Computed values

Er8Eu7Te16Y [R-3m, No. 166] | r²SCAN+rVV10 | bulk modulus K 57 GPa
manganochromite (Cr2MnO4) | r²SCAN+rVV10 | bulk modulus K 194 GPa [experiment: bulk modulus = 212 GPa (powder, 300 K, synchrotron XRD in helium-loaded diamond-anvil cell)]
GeRu2Ti [Fm-3m, No. 225] | r²SCAN | bulk modulus K 250 GPa
GaGeHf [Cmcm, No. 63] | r²SCAN+rVV10 | bulk modulus K 122 GPa
As4HgMgSi2 [I-4, No. 82] | r²SCAN+rVV10 | bulk modulus K 69 GPa
AlLu2Ni2 [Immm, No. 71] | LDA | bulk modulus K 118 GPa
NaBS2 [R-3c] | r²SCAN+rVV10 | bulk modulus K 25 GPa
Ag3O12V4 [P1, No. 1] | r²SCAN | bulk modulus K 71 GPa
Ag2BGaS4 [I-4, No. 82] | r²SCAN | bulk modulus K 81 GPa
B33 AlZr | r²SCAN | bulk modulus K 115 GPa
GdAsTe [Pnma] | r²SCAN+rVV10 | bulk modulus K 70 GPa
AgAlCr4Te8 [F-43m, No. 216] | r²SCAN | bulk modulus K 56 GPa
Nb18VGa11 [C2] | r²SCAN | bulk modulus K 178 GPa
EuO [Fm-3m, No. 225] | r²SCAN+rVV10 | bulk modulus K 110 GPa [experiment: bulk modulus = 110 GPa]
GeMn6Si [C2/m, No. 12] | r²SCAN | bulk modulus K 63 GPa
MoZn3Zr4 [P4/mmm, No. 123] | r²SCAN | bulk modulus K 119 GPa
Ga2Ir [Fm-3m, No. 225] | r²SCAN | bulk modulus K 153 GPa
elpasolite (AlF6K2Na) | r²SCAN | bulk modulus K 54 GPa
CuGe15Se8Te8 [P1, No. 1] | r²SCAN | bulk modulus K 28 GPa
La3Pd4Zn4 [Immm, No. 71] | r²SCAN | bulk modulus K 86 GPa
AlGe3Rh4 [R3, No. 146] | r²SCAN | bulk modulus K 170 GPa
B1 NSc | r²SCAN | bulk modulus K 213 GPa [experiment: bulk modulus = 221 GPa (powder, synchrotron XRD in a diamond anvil cell to 53.9 GPa)]
CuGe3La3 [Imm2, No. 44] | r²SCAN | bulk modulus K 70 GPa
Ni2Te3Zr [P2_1/m, No. 11] | r²SCAN+rVV10 | bulk modulus K 33 GPa
Ca2O3Sr [Immm, No. 71] | r²SCAN | bulk modulus K 107 GPa
O6Sn3W [C2/c, No. 15] | r²SCAN | bulk modulus K 18 GPa
RbCu3S2 [C2/m] | r²SCAN+rVV10 | bulk modulus K 53 GPa
Mg4N4Ti [P-1, No. 2] | r²SCAN | bulk modulus K 132 GPa
C6F12Te2 [P2_1/c, No. 14] | r²SCAN+rVV10 | bulk modulus K 14 GPa
Hf2N4Zr3 [C2/m, No. 12] | r²SCAN+rVV10 | bulk modulus K 230 GPa
AgBO4Zn2 [P1, No. 1] | r²SCAN+rVV10 | bulk modulus K 70 GPa
Pb3GeO5 [P21] | r²SCAN | bulk modulus K 30 GPa